DFT results

optB88-vdW gives Mo$_{2}$S$_{2}$SeTe (P3m1) (remark: without LO-TO splitting) a highest phonon wavenumber at q = 0 (without LO–TO splitting) of 364 cm^-1.
r²SCAN gives In$_{2}$TaTi$_{3}$ (P4/mmm) (under an applied pressure of 7.5 GPa) (remark: without LO-TO splitting) a highest phonon wavenumber at q = 0 (without LO–TO splitting) of 268 cm^-1.
PBEsol predicts that Hf3V3C2N4 (P3m1) (remark: without LO-TO splitting) has a highest phonon wavenumber at q = 0 (without LO–TO splitting) of 663 cm^-1.
r²SCAN gives RbTaSCl4 (C2) (+2% biaxial strain in the (010) plane, other dimensions held) (remark: without LO-TO splitting) a highest phonon wavenumber at q = 0 (without LO–TO splitting) of 501 cm^-1.
EAM (force field) gives Ni$_{2}$MoW (Pm) (remark: without LO-TO splitting) a highest phonon wavenumber at q = 0 (without LO–TO splitting) of 258 cm^-1.
PBEsol predicts that Cu$_{2}$Ir (P-62m) (remark: without LO-TO splitting) has a highest phonon wavenumber at q = 0 (without LO–TO splitting) of 231 cm^-1.
PBEsol predicts that InGa$_{3}$AsBi$_{3}$ (R3m) (at the lattice parameters of InGa$_{3}$AsSb$_{3}$) (remark: without LO-TO splitting) has a highest phonon wavenumber at q = 0 (without LO–TO splitting) of 255 cm^-1.
HSEsol gives NiPt$_{2}$Fe (P4/mmm) (under uniaxial strain of -2.25% in the [001] direction) (remark: without LO-TO splitting) a highest phonon wavenumber at q = 0 (without LO–TO splitting) of 251 cm^-1.
PBEsol predicts that SnSrF$_{6}$ (P312) (+1.8% shear, axes [11-20] and [1-100]) (remark: without LO-TO splitting) has a highest phonon wavenumber at q = 0 (without LO–TO splitting) of 570 cm^-1.
MACE-MPA-0 (machine-learned potential) gives V$_{4}$Hf (C2/m) (remark: doubtful: it relaxed to a cell whose proportions differ from the given one's by over 8%; without LO-TO splitting) a highest phonon wavenumber at q = 0 (without LO–TO splitting) of 217 cm^-1.
r²SCAN gives iron chromium sulfide (FeCr$_{2}$S$_{4}$) (C2/m) (remark: without LO-TO splitting) a highest phonon wavenumber at q = 0 (without LO–TO splitting) of 446 cm^-1. In experiments on FeCr2S4 (cubic spinel, Fd-3m), the highest zone-centre phonon is 380 cm⁻¹ (single crystal, FIR reflectivity).
PBEsol predicts that Ir$_{2}$CoTa (I-4m2) (remark: without LO-TO splitting) has a highest phonon wavenumber at q = 0 (without LO–TO splitting) of 198 cm^-1.